DFT results

r²SCAN predicts that Se on the N site (Se_N) in calcium magnesium nitride [P-3m1] (1/12 substitution) has a length of lattice vector a of 3.586 Å, a c-axis lattice parameter of 6.217 Å, an average bond length at the dopant site (4 nearest neighbors) of 2.532 Å and a per-atom volume change ΔV/V_0 of 5.905 %.

r²SCAN gives Ga on the Cd site (Ga_Cd) in rock-salt cadmium(II) oxide (1/16 substitution) an electronic DOS in a window of about ±0.4 eV centered on the Fermi energy of 0.037 states/eV per atom.

HSE gives a neutral Mg-on-La antisite defect (Mg_La) in Sn6LaMg [P4/mmm] (vs. pure elements, 32 atoms/cell) (remark: doubtful: it includes the strain energy of another functional's geometry) an E_f of 3.03 eV.

r²SCAN gives Cr2La2CSi2 [I4/mmm] a length of lattice vector a of 4.016 Å, a c-axis lattice parameter of 16.36 Å, a density of 5.667 g/cm³, a mean NN distance of 2.294 Å and a mean shortest distance from La to any other atom of 2.541 Å.

HSE predicts that Ti8MnWCo2 [C2/m] has a calculated band gap of 0.00 eV.

r²SCAN predicts that a (010)-oriented RhCs4O4 surface [C2/m] (6.6-Å-thick slab) has a max. atomic spin moment m_s of 1.434 μ_B.

EAM (force field) gives a (110)-oriented Pt2CoFe surface [Pmmm] (8.7-Å-thick slab) a surface energy γ of 2.46 J/m2.

HSE gives a (100)-oriented AgSrTeF surface [P4/nmm] (10.7-Å-thick slab) an electron affinity of 2.34 eV.

r2SCAN+D4 gives a neutral Cd interstitial (Cd_i) in ordered Cd0.2Zn0.8S [Cm] (supercell size: 30 atoms) a calculated width of the largest electronic gap close to E_F of 1.466 eV and a calculated energy separation between the highest filled and lowest empty states of 0.931 eV. As measured, Cd0.2Zn0.8S (alloy, F-43m) has a band gap of 3.25 eV (film, 190 nm, optical absorption).

DFT-LDA gives the (101) surface of YIn6 [P4/nbm] (7.7 Å film) (remark: doubtful: it includes the strain energy of another functional's geometry) a surface energy γ of 0.65 J/m2.

GGA-PBEsol gives Ir on the Co site (Ir_Co) in Ni5CoFe6 [P4/mmm] (1/4 substitution) an electronic DOS in a window of about ±0.4 eV centered on the Fermi energy of 0.978 states/eV per atom, a spin polarisation of the electronic states near the Fermi level of -14.10 %, a net spin magnetisation per cell of 76.56 μ_B and a max. atomic spin moment m_s of 2.604 μ_B.

r2SCAN+SOC gives the (100) surface of Sc5GeTe5 [C2/m] (18.1 Å film) (remark: doubtful: it includes the strain energy of another functional's geometry) a surface energy γ of 0.95 J/m2.